Simulation summary

Formula & Symmetry & System & Functional & V/N [Å³/atom] & experimental value \\
\hline
Co2IrSn & Cmcm & no spin & r²SCAN & 13.4 & - \\
PtAu2MoO6 & Pbca & - & r²SCAN & 13.1 & - \\
CuSc3O6 & C2/m & - & r²SCAN & 11.4 & - \\
graphitic zinc(II) oxide & - & - & r²SCAN & 11.3 & ZnO (P63mc): volume = 11.90 Å³/atom (298 K, diffraction) \\
orthorhombic PaNi & Cmcm & - & r²SCAN & 18.3 & - \\
cubic Ta$_{6}$BiSb & Pm$\bar{3}$ & - & r²SCAN & 18.7 & - \\
tetragonal W$_{4}$Ge$_{3}$ & I4/mmm & - & r²SCAN & 16.7 & - \\
Cu20Zn3Be7O40 & P3m1 & - & r²SCAN & 9.2 & - \\
monoclinic GeReSeS$_{2}$ & P2$_{1}$/c & - & vdW-DF-cx & 19.6 & - \\
triclinic Ge$_{5}$C$_{2}$F$_{2}$ & P$\bar{1}$ & - & r²SCAN+rVV10 & 18.1 & - \\
rhombohedral Ba$_{2}$Cl$_{3}$F$_{13}$ & R$\bar{3}$ & - & r²SCAN & 16.0 & - \\
B4 magnesium selenide & - & - & r²SCAN+rVV10 & 26.1 & - \\
trigonal Al$_{6}$B & P$\bar{3}$m1 & - & r²SCAN & 14.8 & - \\
hexagonal Mn$_{5}$Ge$_{3}$C & P6$_{3}$/mcm & - & r²SCAN & 12.4 & - \\
trigonal CaSb$_{4}$Te$_{4}$ & P$\bar{3}$m1 & - & r²SCAN+rVV10 & 32.4 & - \\
tetragonal ZrFeSn$_{2}$ & P$\bar{4}$m2 & - & r²SCAN & 20.3 & - \\